Crystal & Symmetry & System & Theory & Remark & Result & expt. \\
\hline
Al$_6$BP$_7$ & R3m, no. 160 & neutral Al-site vacancy (V$_\text{Al}$) (site 5 of 6), 56-atom cell, from the pure elements & r2SCAN+rVV10 & doubtful: it includes the strain energy of another functional's geometry & energy of formation 5.09 eV & - \\
Zn$_6$MgSe$_7$ & R3m, no. 160 & neutral Se-site vacancy (V$_\text{Se}$) (site 6 of 7), 42-atom cell, from the pure elements & PBEsol+D3 & doubtful: it includes the strain energy of another functional's geometry & energy of formation 3.92 eV & - \\
ordered W$_{0.5}$Mo$_{0.5}$S$_2$ & Cm, no. 8 & 2D sheet, 1 layer & GW (G0W0@r2SCAN) & - & calculated minimum direct band gap 2.706 eV & bulk W0.5Mo0.5S2 (alloy, 2H, P63/mmc): smallest direct gap 1.94 eV (80 K, reflectance spectroscopy) \\
Cd$_8$SSe$_2$Te$_5$ & Pmm2, no. 25 & neutral Cd-site vacancy (V$_\text{Cd}$) (next to 2 Se and 2 Te), 32-atom cell, from the pure elements & DFT-PBEsol & - & energy of formation 2.58 eV & - \\
Sc$_5$Si$_2$Bi & Fmmm, no. 69 & Sb atom occupying a Si lattice site (Sb$_\text{Si}$), 1 in 8 & HISS & - & DOS within ~0.4 eV of E$_F$ 0.765 states/eV per atom & - \\
Zn$_2$HgS$_3$ & Imm2, no. 44 & - & hybrid DFT (HSE06) & - & calculated electronic band gap 2.03 eV & - \\
BaCuGa2 & Cmcm & (001) surface, 10.6 Å film & hybrid DFT (HSE06) & doubtful & DOS within ~0.2 eV of E$_F$ 0.418 states/eV per atom & - \\
NbSiSb & P4/nmm & (101) surface, 6.6 Å film & PET-MAD-S 1.6 (machine-learned potential) & - & γ$_{surf}$ 1.67 J m-2 & - \\
Co$_2$FeB$_4$ & Immm, no. 71 & - & HISS & - & DOS within ~0.4 eV of E$_F$ 0.149 states/eV per atom; spin polarisation in the vicinity of the Fermi level 7.10 %; largest on-site spin moment 2.893 Bohr magnetons & - \\
Pt4SnGe3Se4 & P1 & - & DFT (r2SCAN) & - & electron effective mass m* 0.17 m_0 & - \\
(001)-oriented Ag$_4$CaP$_2$ surface & P4$_2$/mnm, no. 136 & 4.1 Å film & DFT (r2SCAN) & - & VBM depth below vacuum 4.61 eV & - \\
(11-20)-oriented Sc$_4$C$_2$SbTe surface & P-6m2, no. 187 & 6.9 Å film & hybrid DFT (HSE06) & - & VBM depth below vacuum 4.32 eV & - \\
InAl$_2$Cu$_3$Ag$_6$ & C2/m, no. 12 & - & hybrid DFT (HSE06) & doubtful: it includes the strain energy of another functional's geometry & formation energy from the elements -0.02 eV/atom & - \\
(001)-oriented CrW surface & P4/nmm, no. 129 & 6.0 Å film & hybrid DFT (HSE06) & doubtful: it includes the strain energy of another functional's geometry & γ$_{surf}$ 4.16 J m-2 & - \\
Ag$_3$KTe$_2$ & C2/m, no. 12 & - & DFT (r2SCAN) & - & volume per atom 28.0 Å³ per atom & volume 27.66 Å³/atom (diffraction) \\
CsBH$_4$ & F-43m, no. 216 & - & GW (G0W0@r2SCAN) & - & calculated electronic band gap 8.78 eV & - \\
ScIn2AlN4 & R3m & Ge substituting for Al, 1 in 4 & BEEF-vdW & doubtful: it includes the strain energy of another functional's geometry & energy of substitution 3.63 eV & - \\
Ti5Te8 & C2/m & neutral Ti interstitial, 26-atom cell, Te-rich & mBEEF & doubtful: it includes the strain energy of another functional's geometry & energy of formation 1.51 eV & - \\
(100)-oriented GaIn$_2$As$_3$ surface & Cmc2$_1$, no. 36 & 4.1 Å film & hybrid DFT (HSE06) & - & VBM depth below vacuum 5.76 eV & - \\
BiZnMgSbN$_4$ & Pc, no. 7 & - & DFT-PBEsol & doubtful & harmonic mean of the directional hole effective masses 0.988 m_0 & - \\
AlGa$_2$AsS$_3$ & Cm, no. 8 & - & rSCAN & doubtful: it includes the strain energy of another functional's geometry & formation energy from the elements -0.81 eV/atom & - \\
2H-CuScO$_2$ & P6$_3$/mmc, no. 194 & La atom occupying a Sc lattice site (La$_\text{Sc}$), 1 in 8 & MS-PBEl & doubtful: it includes the strain energy of another functional's geometry & energy of substitution 1.34 eV & - \\
tellurobismuthite (Bi$_2$Te$_3$) & - & Se atom occupying a Bi lattice site (Se$_\text{Bi}$), 7.14% Se & r2SCAN+rVV10 & - & calculated largest eigenvalue gap in the neighborhood of the Fermi level 0.738 eV; calculated occupied-unoccupied gap 0.000 eV & undoped Bi2Te3 (rhombohedral tetradymite, R-3m): band gap 0.15 eV (spectroscopy) \\
BiSb$_3$Se$_8$ & P1, no. 1 & - & PET-MAD-S 1.6+D3(BJ) (machine-learned potential) & - & Voigt–Reuss–Hill shear modulus 10.98 GPa; VRH Young's modulus 28.47 GPa; maximum zone-centre phonon frequency ω$_{max}$ of the modelled cell 254.6 cm⁻¹; mixing enthalpy with respect to C2/m SbSe$_2$ and C2/m BiSe$_2$ 0.704 meV atom⁻¹; Poisson's ratio (Voigt–Reuss–Hill average) 0.297 & - \\
(10-10)-oriented CuNi$_3$Co$_3$ surface & P6$_3$/m, no. 176 & 11.3 Å film & r2SCAN+rVV10 & - & DOS within ~0.2 eV of E$_F$ 0.847 states/eV per atom; spin polarisation in the vicinity of the Fermi level -70.62 %; largest on-site spin moment 2.153 Bohr magnetons & - \\
(001)-oriented CoMoGe surface & Pnma, no. 62 & 10.4 Å film & DFT (r2SCAN) & - & γ$_{surf}$ 2.39 J m-2 & - \\
CmO$_2$ & Fm-3m, no. 225 & - & hybrid DFT (HSE06) & doubtful & DOS within ~0.2 eV of E$_F$ 0.209 states/eV per atom; spin polarisation in the vicinity of the Fermi level 100 % & - \\
Mo$_2$W$_2$Cr$_2$VTa & P-4m2, no. 115 & - & optPBE-vdW & - & DOS within ~0.4 eV of E$_F$ 0.567 states/eV per atom & - \\
Sn$_2$FeBa$_3$O$_9$ & P-3m1, no. 164 & - & HISS & - & DOS within ~0.4 eV of E$_F$ 0.078 states/eV per atom; spin polarisation in the vicinity of the Fermi level 99.93 %; largest on-site spin moment 3.909 Bohr magnetons & - \\
Hf4NiAl & P4/mcc & (101) surface, 4.1 Å film & SOGGA & - & DOS within ~0.2 eV of E$_F$ 1.090 states/eV per atom & - \\
PbCdK$_2$O$_4$ & P2/m, no. 10 & neutral Pb-site vacancy (V$_\text{Pb}$), 32-atom cell & DFT (r2SCAN) & - & calculated largest eigenvalue gap in the neighborhood of the Fermi level 1.290 eV; calculated occupied-unoccupied gap 0.114 eV & - \\
BaO$_2$ & Cmce, no. 64 & neutral O-site vacancy (V$_\text{O}$) (site 2 of 2), 24-atom cell, O-rich & hybrid DFT (HSE06) & doubtful: it includes the strain energy of another functional's geometry & energy of formation 0.92 eV & - \\